r2SCAN meta-GGA run on In3AlAs4 (space group P-4m2), Zn substituting for In (site 1 of 2), 1 in 12 finished: lattice constant a = 4.201 Å, lattice constant c = 12.02 Å, mean distance from the doped site to its 4 nearest neighbours = 2.466 Å, change in volume per atom = -1.570 %
r2SCAN meta-GGA run on Rb2CuCl2Br2 (space group Cmce) finished: lattice constant a = 16.41 Å, lattice constant b = 7.223 Å, lattice constant c = 7.221 Å, density = 3.611 g/cm³, mean distance to the nearest neighbour = 2.656 Å, shortest distance between two atoms = 2.258 Å [experiment: a = 16.256, b = 7.254, c = 7.261 Å (295 K, neutron powder diffraction, on the paper's own axes)]
DFT (PBEsol) run on CuCr2Se4 (space group I4_1/amd), Ga on the Cu site, substitution level 1/4 finished: lattice constant a = 7.283 Å, lattice constant c = 10.29 Å, mean distance from the doped site to its 4 nearest neighbours = 2.421 Å, change in volume per atom = 2.199 %
r2SCAN meta-GGA run on NiSn2 (space group Fm-3m) finished: lattice constant a = 6.231 Å, density = 8.130 g/cm³, mean distance to the nearest neighbour = 2.698 Å, mean distance from Sn to its 4 nearest neighbours = 2.698 Å
DFT (PBEsol) run on AgIn4 (space group I4/m) finished: lattice constant a = 6.899 Å, lattice constant c = 4.886 Å, density = 8.099 g/cm³, mean distance to the nearest neighbour = 2.985 Å, shortest distance between two atoms = 2.985 Å
r2SCAN meta-GGA run on MnIr2Co (space group P4/mmm) (remark: doubtful) finished: lattice constant a = 3.869 Å, lattice constant c = 3.553 Å
DFT (PBEsol) run on Cs4Fe4TeI15 (space group P1) (remark: not the ground state) finished: lattice constant a = 7.252 Å, lattice constant b = 8.124 Å, lattice constant c = 18.01 Å
r2SCAN meta-GGA run on Ti3Ge2 (space group P4/mbm) finished: lattice constant a = 6.770 Å, lattice constant c = 3.497 Å, density = 5.986 g/cm³, mean distance to the nearest neighbour = 2.580 Å, shortest distance between two atoms = 2.550 Å
r2SCAN meta-GGA run on VPd3 (space group P6_3/mmc) finished: lattice constant a = 5.473 Å, lattice constant c = 4.458 Å
r2SCAN+rVV10 run on Ti2MnSe6 (space group C2/m) finished: lattice constant a = 13.56 Å, lattice constant b = 3.544 Å, lattice constant c = 8.640 Å
r2SCAN meta-GGA run on Zr3PdNi3As4 (space group Pm) finished: lattice constant a = 6.512 Å, lattice constant b = 3.856 Å, lattice constant c = 7.273 Å
r2SCAN meta-GGA run on TiSi6C7 (space group Imm2), B on the C site (site 2 of 4), doped with 14.3% boron finished: lattice constant a = 3.091 Å, lattice constant b = 22.14 Å, lattice constant c = 4.526 Å, mean distance from the doped site to its 4 nearest neighbours = 2.021 Å, change in volume per atom = 3.258 %
r2SCAN meta-GGA run on hardystonite (Ca2ZnSi2O7), Al on the Zn site, substitution level 1/4 finished: lattice constant a = 7.807 Å, lattice constant c = 5.004 Å, mean distance from the doped site to its 4 nearest neighbours = 1.759 Å, change in volume per atom = -0.313 %
r2SCAN meta-GGA run on Ti8C3N4 (space group C2/m), Si on the C site (site 2 of 2), substitution level 1/6 finished: lattice constant a = 8.634 Å, lattice constant b = 8.657 Å, lattice constant c = 6.107 Å, mean distance from the doped site to its 6 nearest neighbours = 2.300 Å, change in volume per atom = 4.219 %
r2SCAN meta-GGA run on In5Al3As8 (space group Cm) finished: lattice constant a = 27.54 Å, lattice constant b = 4.200 Å, lattice constant c = 7.278 Å
r2SCAN meta-GGA run on Ti3NbGe5Si3 (space group P2), Bi on the Ge site (next to 4 Ge, 1 Nb, 5 Si and 4 Ti), substitution level 1/15 finished: lattice constant a = 4.980 Å, lattice constant b = 8.579 Å, lattice constant c = 5.035 Å, mean distance from the doped site to its 14 nearest neighbours = 2.984 Å, change in volume per atom = 2.312 %
r2SCAN meta-GGA run on Pb5Se2Te3 (space group C2/m), Li substituting for Pb (next to 6 Se), 1 in 15 finished: lattice constant a = 7.771 Å, lattice constant b = 4.478 Å, lattice constant c = 18.54 Å, mean distance from the doped site to its 6 nearest neighbours = 3.035 Å, change in volume per atom = -2.067 %
r2SCAN meta-GGA run on Y3ZnAl2 (space group P-3m1) finished: lattice constant a = 5.080 Å, lattice constant c = 12.44 Å, density = 4.612 g/cm³, mean distance to the nearest neighbour = 3.090 Å, shortest distance between two atoms = 3.084 Å
r2SCAN meta-GGA run on Sr2ScBiO6 (space group P2_1/c), Ba on the Sr site, substitution level 1/8 finished: lattice constant a = 5.812 Å, lattice constant b = 5.835 Å, lattice constant c = 10.07 Å, mean distance from the doped site to its 8 nearest neighbours = 2.805 Å, change in volume per atom = 0.948 %
r2SCAN meta-GGA run on Ta (space group Im-3m) finished: lattice constant a = 3.305 Å [experiment: a = 3.306 Å (bcc, 293 K)]
HSE06 hybrid DFT run on scheelite-type BaMoO4 (space group I4_1/a), Ti on the Mo site, substitution level 1/4 finished: lattice constant a = 5.643 Å, lattice constant c = 12.84 Å, mean distance from the doped site to its 4 nearest neighbours = 1.830 Å, change in volume per atom = 0.977 %
r2SCAN+D3(BJ) run on WMoSe3Te (space group P-3m1), As on the Se site (site 1 of 3), substitution level 1/24 finished: lattice constant a = 3.364 Å, lattice constant c = 26.42 Å, mean distance from the doped site to its 3 nearest neighbours = 2.520 Å, change in volume per atom = -0.464 %
r2SCAN+D3(BJ) run on AsS (space group P212121) finished: lattice constant a = 5.507 Å, lattice constant b = 8.376 Å, lattice constant c = 9.616 Å
r2SCAN meta-GGA run on La4N2O (space group R-3m) finished: lattice constant a = 3.671 Å, lattice constant c = 38.38 Å, density = 6.668 g/cm³, mean distance to the nearest neighbour = 2.567 Å, shortest distance between two atoms = 2.538 Å
r2SCAN meta-GGA run on Ti4GaC3 MAX phase, N on the C site (site 2 of 2), doped with 16.7% nitrogen finished: lattice constant a = 3.071 Å, lattice constant c = 23.08 Å, mean distance from the doped site to its 6 nearest neighbours = 2.134 Å, change in volume per atom = -1.060 %
r2SCAN meta-GGA run on B20 RuGe (space group P213), Ag substituting for Ru, 1 in 16 finished: lattice constant a = 4.871 Å, mean distance from the doped site to its 13 nearest neighbours = 2.822 Å, change in volume per atom = 1.056 %
r2SCAN meta-GGA run on Ac2MnNiO6 (space group C2/m) finished: lattice constant a = 9.600 Å, lattice constant b = 5.539 Å, lattice constant c = 5.552 Å
r2SCAN meta-GGA run on NaC2O2 (space group P2_1/c) finished: lattice constant a = 3.473 Å, lattice constant b = 6.792 Å, lattice constant c = 10.27 Å [experiment: a = 3.493, b = 6.815, c = 10.352 Å (295 K, X-ray powder diffraction, on the paper's own axes)]
r2SCAN meta-GGA run on MnNi5 (space group Fmmm) (remark: doubtful) finished: lattice constant a = 5.006 Å, lattice constant b = 5.007 Å, lattice constant c = 20.90 Å
HSE06 hybrid DFT run on RbSr2O6I (space group R-3) finished: lattice constant a = 6.298 Å, lattice constant c = 14.54 Å
DFT (PBEsol) run on ZnBi2F12, sheet finished: lattice constant a = 5.209 Å, lattice constant b = 5.553 Å, height between the outermost atoms = 7.625 Å
rVV10 run on WCl3Br (space group C2/m), Se substituting for Br, 1 in 6 finished: lattice constant a = 11.95 Å, lattice constant b = 6.699 Å, lattice constant c = 8.040 Å, mean distance from the doped site to its 2 nearest neighbours = 2.554 Å, change in volume per atom = -0.820 %